| formula | space group | method | result | experimental value |
|---|---|---|---|---|
| V4CrPt5 | P4/mmm | DFT (r2SCAN) | d_NN(V–Pt) 2.69 angstrom; nearest-neighbour spacing d(Cr–Cr) 2.71 angstrom; nearest-neighbour spacing d(Pt–Pt) 2.71 angstrom; nearest-neighbour spacing d(V–V) 2.71 angstrom | - |
| La2YCo2 | C2/c | DFT (r2SCAN) | mean net atomic charge of La from Bader analysis 0.93 e; mean net atomic charge of Y from Bader analysis 1.23 e; mean net atomic charge of Co from Bader analysis -1.54 e | - |
| Li2O2 | P-62m | DFT (r2SCAN) | elastic shear modulus 47.5 GPa; Young's modulus of elasticity 120 GPa; lateral contraction ratio ν 0.26; density ρ 2.37 g/cm³; K 82.1 GPa; universal elastic anisotropy index 3.0 | Li2O2 (P63/mmc): bulk modulus = 94.77 GPa (powder, synchrotron XRD in a diamond anvil cell to 57 GPa); Li2O2 (hexagonal, P63/mmc): density = 2.31 g/cm³ (298 K) |
| Ag3Bi3SnSe8 | R-3m | r2SCAN+rVV10 | d_NN(Sn–Se) 2.74 angstrom; d_NN(Ag–Se) 2.82 angstrom; d_NN(Bi–Se) 2.93 angstrom | - |
| La2Rh3GaSi4 | P-4m2 | DFT (r2SCAN) | Ga quadrupolar coupling magnitude 22.0 MHz; position of the highest-frequency peak in the gallium NQR spectrum 11.0 MHz | - |
| Li2NH | Pnma | r2SCAN + spin-orbit coupling | valence-band spin splitting 0.00 meV; VB spin-splitting coefficient α 0.00 eV Å; conduction-band spin splitting 0.00 meV; k-linear conduction-band spin-splitting coefficient 0.00 eV Å | - |
| Ba7PdAg4 | Cm | DFT (r2SCAN) | elastic constant C46 0.1 GPa | - |
| La2Ag5Cl12 | P-1 | r2SCAN+rVV10 | N_4d(E_F) of Ag in states/(eV·Ag atom) 0.40; N_5d(E_F) of La in states/(eV·La atom) 0.008; N_4f(E_F) of La in states/(eV·La atom) 0.006; N_3p(E_F) of Cl in states/(eV·Cl atom) 0.21 | - |
| Cr5B2As | I4/mcm | DFT (r2SCAN) | 3d-projected electron count per Cr site in the occupied bands 5.1; mean energy of the filled chromium 3d states measured from the Fermi level -2.61 eV; 2p-projected electron count per B site in the occupied bands 2.6; mean energy of the filled boron 2p states measured from the Fermi level -4.49 eV; 4s-projected electron count per As site in the occupied bands 1.4; mean energy of the filled arsenic 4s states measured from the Fermi level -13.07 eV | - |
| InSn2Te3 | Immm | r2SCAN+rVV10 | elastic shear modulus 21.6 GPa; Young's modulus of elasticity 56.2 GPa; lateral contraction ratio ν 0.30; density ρ 6.57 g/cm³; K 46.2 GPa; universal elastic anisotropy index 2.3 | - |
| Fr2ScInF6 | Fm-3m | DFT (r2SCAN) | 2p-projected electron count per F site in the occupied bands 5.7; occupied F 2p band centre relative to the VBM -3.64 eV | - |
| Ba3Rh3In2 | Pnma | DFT (r2SCAN) | N_5d(E_F) of Ba in states/(eV·Ba atom) 0.46; N_4d(E_F) of Rh in states/(eV·Rh atom) 0.53; N_5s(E_F) of In in states/(eV·In atom) 0.067; N_5p(E_F) of In in states/(eV·In atom) 0.74 | - |